Simulation summary

DFT (r2SCAN) predicts that Co3Ti3Ge2Si (P-6) ((0001) in-plane biaxial strain of +2%) has a mean atomic volume of 14 Å³/atom.
DFT (PBE) gives a 2D slab of MoSTe (remark: doubtful) an orientationally averaged effective hole mass (harmonic average) of 5.001 m₀.
r2SCAN+rVV10 predicts that alpha-GeSe (Pnma) (ε_[001] = -1.5%, uniaxial) (remark: doubtful) has an orientationally averaged effective hole mass (harmonic average) of 0.369 m₀.
PW91 predicts that cubic TiSrO3 (Pm-3m) ((001) in-plane biaxial strain of +1.6%) has a calculated minimum vertical band gap of 2.113 eV. In the lab, unstrained TiSrO3 (cubic perovskite, Pm-3m) shows a smallest direct gap of 3.77 eV (single crystal, 300 K, spectroscopic ellipsometry).